Calculations on AlGa2B3N3As3 [No. 189] with optB88-vdW yield a calculated band gap E_g of 0.73 eV.
Calculations on Zr3Ru3VSi2 [No. 189] with PW91 yield a calculated band gap E_g of 0.00 eV.
With PBE, we obtain for KNaGe7 [No. 156] a calculated band gap E_g of 0.00 eV.
Calculations on the InGaPAs(11-20) surface [No. 160] (8.1 Å film) with HSE06 yield a calculated band gap E_g of 1.86 eV.
Calculations on the MgO(110) surface (13.5 Å film) with LAK yield a calculated band gap E_g of 2.52 eV. In experiments on bulk MgO (Fm-3m), the band gap is 7.83 eV.
Calculations on the (100) surface of CoAuAs2S2 [P21] (5.9 Å film) with PBE yield a calculated band gap E_g of 0.00 eV.
With PBE+D3, we obtain for the (110) surface of stishovite (SiO2) [P42/mnm] (11.9 Å film) a calculated band gap E_g of 3.76 eV. In experiments on bulk SiO2 (P42/mnm), the optical gap is 8.75 eV (single crystal, 290 K, optical absorption threshold).
Calculations on SnPbGe2Si20 [No. 1] with PBEsol (remark: doubtful: the gap is so narrow that the bands may be crossed or inverted) yield a calculated band gap E_g of 0.08 eV.
With revPBE, we obtain for a (001) thin film of SrS (about 12 Å thick, with Ba for the outermost Sr) a calculated band gap E_g of 2.29 eV.
Calculations on the PbCaO2(100) surface [No. 51] (4.9 Å film) with PBE0@PBE yield a calculated band gap E_g of 3.78 eV.
Calculations on the ReSTe(001) surface [No. 216] (10.0 Å film) with HSE06 (remark: doubtful: the k-mesh, or the interpolation on it, may be too coarse) yield a calculated band gap E_g of 0.00 eV.
With HSE06@PBE, we obtain for Ga2S3 [No. 167] a calculated band gap E_g of 1.14 eV. Experiment gives Ga2S3 (Cc) a band gap of 3.2 eV.
Calculations on the TaAs(100) surface [No. 109] (3.4 Å film) with HSEsol yield a calculated band gap E_g of 0.44 eV.
With r2SCAN, we obtain for the Tl6TeO6(0001) surface [No. 148] (7.5 Å film) a calculated band gap E_g of 2.12 eV.
Calculations on WHf3Se8 [No. 25] with PBE+D3(BJ) yield a calculated band gap E_g of 0.00 eV.
Calculations on the In3AlP4(11-20) surface [No. 156] (10.2 Å film) with WC yield a calculated band gap E_g of 1.47 eV. As measured, In3AlP4 (alloy, P63mc) has a band gap of 2.05 eV (nanostructure, 300 K, cathodoluminescence).